Compound  Space group  Case  Method  Result  experiment
Ni4AgCuSn2  R-3m  neutral Cu vacancy, supercell of 32 atoms  DFT (PBEsol)  D(E) averaged from about 0.4 eV below to about 0.4 eV above EF 0.550 states/eV per atom  -
Zr3N4 (zirconium(IV) nitride)  I-43d  -  PET-OMat-S (machine-learned potential)  compression modulus 116 GPa  Zr3N4 (cubic (c-Zr3N4), I-43d): bulk modulus = 219 GPa
Li3AgCl4  R-3m  -  DFT (PBEsol)  mean atomic volume 17.4 Å^3/atom  -
Ru2GaBi  P2_1  -  DFT (PBE)  D(E) averaged from about 0.2 eV below to about 0.2 eV above EF 0.773 states/eV per atom  -
ordered Ba0.5Sr0.5ZrO3  I-42m  (100) face, film 5.9 angstroms in thickness  DFT (PBE)  computed electronic band gap 3.55 eV  -
GdEuO2  R3m  (11-20) face, film 3.8 angstroms in thickness  DFT (PBE)  magnetization M 3.60 Bohr magnetons per atom  -
1T-germanium diiodide  -  nanosheet, number of layers: 1  r2SCAN+rVV10  computed electronic band gap 2.42 eV  bulk GeI2 (P-3m1): band gap = 2.59 eV (optical measurement)
CsRbLu2Se4  C2/m  -  DFT (PBE)  lowest q = 0 optical phonon frequency ν_opt (minus sign if imaginary) 51.57 1/cm  -